Simulation summary

compound, symmetry, system, lab value, method, remark, result
GeO3Sn, "Amm2, #38", -, -, r²SCAN, -, electron band mass 0.35 m_e
O6Pb2TiZr, "Pmm2, #25", -, -, vdW-DF, doubtful, electron band mass 1.18 m_e
Al3O6Y, "R3, #146", -, -, DFT-LDA, -, V/N 9 Å3/atom
BaCaO6Ti2, "P4mm, #99", -, -, MACE-MPA-0 (machine-learned potential), -, V/N 13 Å3/atom
Hf2S8TiZr, "P-42m, #111", under 5 GPa, -, DFT-LDA, -, electron band mass 0.18 m_e
TiRu2Ag, Fm-3m, -, -, GGA-PBE, -, V/N 15 Å3/atom
S2Sn, -, "two-dimensional (2D) nanosheet, uniaxial strain εxx = -0.8%, x ∥ shortest lattice vector", -, GGA-PBE, -, IP 6.8 eV
O6PbSnSr2, "Fm-3m, #225", -, -, DFT-LDA, -, formation enthalpy -2.3 eV per atom
NTa, "P6_3/mmc, #194", -, -, PET-OMat-S (machine-learned potential), -, lowest optical phonon frequency at Γ (imaginary shown as negative) 130.9 cm-1
Nb2O5, "Pmmn, #59", uniaxial strain ε = +1% along [001], Nb2O5 (phase not stated): band gap 3.4 eV (n-type), HSE06@PBE, -, calculated band gap 4.2 eV
Pb8SSe4Te3, "P3m1, #156", -, -, DFT-LDA, -, electron band mass 0.41 m_e
L10 FeNi, "P4/mmm, #123", (001) in-plane biaxial strain of +1%, unstrained FeNi (P4/mmm): volume 11.49 Å³/atom (diffraction), EAM (force field), -, V/N 10 Å3/atom
alpha-GeTe, -, "+2.4% [0001] uniaxial strain, lateral dimensions fixed", unstrained GeTe (R3m): optical gap 0.5 eV, HSE06@PBE, "doubtful: the step to a band edge, which was taken from another method's bands, may not hold here", calculated band gap 0.7 eV
AlGa3In2P6, "Cm, #8", -, -, GGA-PBEsol, -, theoretical density 4.135 g/cm^3; average nearest-neighbour interatomic distance 2.382 Å; a-axis lattice constant 20.55 Å; b lattice parameter 3.937 Å; unit-cell parameter c 6.469 Å; β (conventional cell) 90.00 degrees
Hf2NbO8Ti, "P-42m, #111", (001) in-plane biaxial strain of -1.5%, -, SevenNet-0 (machine-learned potential), -, V/N 11 Å3/atom
CN3V4, "Pm-3m, #221", in the Ti4CN3 lattice, -, GGA-PBE, -, magnetization M 0.0 Bohr magnetons per atom
HfPt5, F-43m, at 10 GPa, -, GGA-PBE, -, V/N 16 Å3/atom
CrH2, Fm-3m, -, -, r²SCAN, not the ground state; doubtful, formation enthalpy 0.0 eV per atom
PtIr, R-3m, -, -, DFT-LDA, -, calculated band gap 0.0 eV
CrBSnO5, P3121, -, -, PBE+U, -, magnetization M 0.1 Bohr magnetons per atom
rock-salt BaO, Fm-3m, -, -, GGA-PBEsol, -, directionally averaged hole effective mass (harmonic mean) 0.974 m_e
MoSnS4, P2/m, -, -, vdW-DF, -, density of states N(E) averaged over approximately EF ± 0.2 eV 0.363 states/eV per atom
AsBi2ClLu2, "P3m1, #156", -, -, DFT-LDA, -, density of states N(E) averaged over approximately EF ± 0.4 eV 0.631 states/eV per atom
Mo2Se7TeW2, "P3m1, #156", -, -, GFN1-xTB (tight binding), -, electron band mass 0.93 m_e
VSnS3Se, P3m1, +3.6% shear strain between [11-20] and [1-100], -, DFT-LDA, -, density of states N(E) averaged over approximately EF ± 0.2 eV 0.289 states/eV per atom; spin polarisation near the Fermi level 82.29 %; maximum site-projected spin moment 1.319 Bohr magnetons
AgGe2Y2, "P4/mbm, #127", -, -, GGA-PBEsol, -, V/N 21 Å3/atom
ordered Mg0.5Zn0.5O, "Pmn2_1, #31", -, "Mg0.5Zn0.5O (alloy, P63mc): band gap 4.5 eV (film)", mBJ, -, calculated band gap 3.5 eV
cubic AsB, "F-43m, #216", -, "smallest direct gap 4.12 eV (zinc blende, 300 K, spectroscopic ellipsometry)", PBE0@PBE, -, calculated minimum direct band gap 4.734 eV
MgSiAs2, Pna21, -, -, PET-MAD-S 1.6 (machine-learned potential), -, V/N 24 Å3/atom
Ag, Fm-3m, -, "bulk modulus 102 GPa (cubic, 298 K, adiabatic)", r²SCAN, -, bulk modulus B0 104 GPa
CsFe2O5Rb3, "C2/c, #15", -, -, PBE+U, -, a-axis lattice constant 7.326 Å; b lattice parameter 18.14 Å; unit-cell parameter c 7.411 Å; β (conventional cell) 104.2 degrees
Na2NbO6Ta, "P4/mmm, #123", -, -, WC, doubtful, electron band mass 0.40 m_e